{"compound": "Se4SnW", "space_group": "P2/m", "system": "at p = 3 GPa", "method": "rev-vdW-DF2", "remark": "doubtful", "unit-cell edge length a [Å]": 5.568, "volume change [%]": -6.470}
{"compound": "Ni2In-type dicobalt germanide", "system": "at p = 4.5 GPa", "method": "r²SCAN", "average volume per atom [A^3/atom]": 11}
{"compound": "BiO6Pb2Ta", "space_group": "Amm2", "system": "under biaxial strain of -0.5% in the (001) plane", "method": "PBEsol", "directional harmonic mean hole mass ⟨1/mh*⟩⁻¹ [m0]": 0.599, "energy relative to the unstrained structure [meV/atom]": 0.361, "average in-plane normal stress (+ tensile, − compressive) [GPa]": -0.646}
{"compound": "MoSSe3W", "space_group": "P3m1", "system": "under biaxial strain of -2.25% in the (0001) plane", "method": "GFN1-xTB (tight binding)", "directional harmonic mean hole mass ⟨1/mh*⟩⁻¹ [m0]": 1.204, "energy relative to the unstrained structure [meV/atom]": 11.33, "average in-plane normal stress (+ tensile, − compressive) [GPa]": -4.481}
{"compound": "CO6Si2", "space_group": "C2", "method": "r²SCAN", "directional harmonic mean hole mass ⟨1/mh*⟩⁻¹ [m0]": 2.784}
{"compound": "AlB3N4", "space_group": "Imm2", "system": "at p = 1 GPa", "method": "r2SCAN+rVV10", "unit-cell edge length a [Å]": 2.630, "cell parameter along the b axis [Å]": 12.47, "lattice parameter c [Å]": 4.689, "density [g/cm3]": 2.494, "nearest-neighbor distance averaged over all atoms [Å]": 1.494, "shortest N–neighbor distance in the first coordination shell [Å]": 1.362}
{"compound": "FeNiPt2", "space_group": "Cmmm", "method": "r²SCAN", "average DOS within approximately ±0.4 eV of the Fermi level [states/eV per atom]": 0.844, "maximum local spin moment [Bohr magnetons]": 3.301}
{"compound": "α-quartz germanium dioxide", "system": "-1.5% [1-100] uniaxial strain", "method": "HSE06@PBE", "computed band gap [eV]": 5.3, "lab value": "unstrained GeO2 (hexagonal, quartz type, P3121): band gap = 6.6 eV"}
{"compound": "O8Si2TaY", "space_group": "I-4m2", "method": "PBEsol", "Debye temperature (elastic) [K]": 622.2}
{"compound": "coesite (silica)", "space_group": "C2/c", "system": "under biaxial strain of +1.5% in the (001) plane", "method": "HSE06@PBE", "computed Eg^dir [eV]": 7.707, "lab value": "unstrained SiO2 (P42/mnm): optical gap = 8.75 eV (single crystal, 290 K, optical absorption threshold)"}
{"compound": "SRO (SrRuO3)", "space_group": "Pm-3m", "system": "constrained to the SrNbO3 lattice", "method": "PBE", "nearest-neighbor distance averaged over all atoms [Å]": 2.198, "avg. NN distance at the Ru site (6 neighbors) [Å]": 2.030}
{"compound": "C5Nb2Si3", "space_group": "R3m", "system": "uniaxial ε_[0001] = +2%, ε⊥ = 0", "method": "revTPSS", "average DOS within approximately ±0.2 eV of the Fermi level [states/eV per atom]": 0.386}